Computed values

formula; symmetry; lab value; functional; result
Ba2BiCuSe4; I-42d; -; r2SCAN+rVV10; "crystal density 6.49 g/cc; cohesive energy per atom 3.97 eV/atom"
Li5Sc2Zr3S10; P3m1; -; r2SCAN meta-GGA; ΔHf -1.79 eV/atom
K2Pt2In; C2/c; -; r2SCAN meta-GGA; computed VBM–CBM gap 0.00 eV
NbS (niobium(II) sulfide); Pnma; NbS (P-6m2): volume 15.55 Å³/atom (diffraction); DFT (PBE); cell volume per atom 15.9 Å³ per atom
Y2H5Cl; R3m; -; r2SCAN+D4; crystal density 3.73 g/cc
TaFeCo2; P4/mmm; -; r2SCAN meta-GGA; "largest atom-resolved magnetic moment 3.15 μB; Js 1.47 T; unsigned degree of spin polarisation at EF 23 %; energy of the lowest non-ferromagnetic order relative to the ferromagnetic state 10 meV per magnetic atom"
ZrH2I2; C2/m; -; optB86b-vdW; computed band gap Eg of an isolated single layer 1.70 eV
ordered Rb0.25Li0.75Br; I-42m; -; r2SCAN meta-GGA; ΔHf -1.76 eV/atom